At the DFT (r2SCAN) level, Ca2Ni7P4 in Pmn21 shows a magnetic moment of 0.0 μB/atom.
According to hybrid DFT (HSE06), Al2Mg3N4 in C2/c has a lattice thermal conductivity along a at 300 K by the Boltzmann equation in HSE06 of 8.19 W/(m K), a lattice thermal conductivity along b at 300 K by the Boltzmann equation in HSE06 of 8.52 W/(m K), a lattice thermal conductivity along c at 300 K by the Boltzmann equation in HSE06 of 9.92 W/(m K), a free path beyond which half of the heat is carried at 300 K by the Boltzmann equation in HSE06 of 40.6 nm, a mean lattice thermal conductivity with one isotope of each element at 300 K by the Boltzmann equation in HSE06 of 8.96 W/(m K) and a share of the heat-carrying phonons' scattering that is by four-phonon collisions at 300 K by the Boltzmann equation in HSE06 of 12.7 %.
At the phonons alone in r2SCAN, at 300 K level, Al3Mg2Zn in R-3m shows a mean free path of electrons at 300 K in r2SCAN of 9.4 nm.
At the r2SCAN+rVV10 level, O3Te in R-3c shows a volume of 11 Å³/atom. In the lab, it shows a volume of 11.35 Å³/atom (diffraction).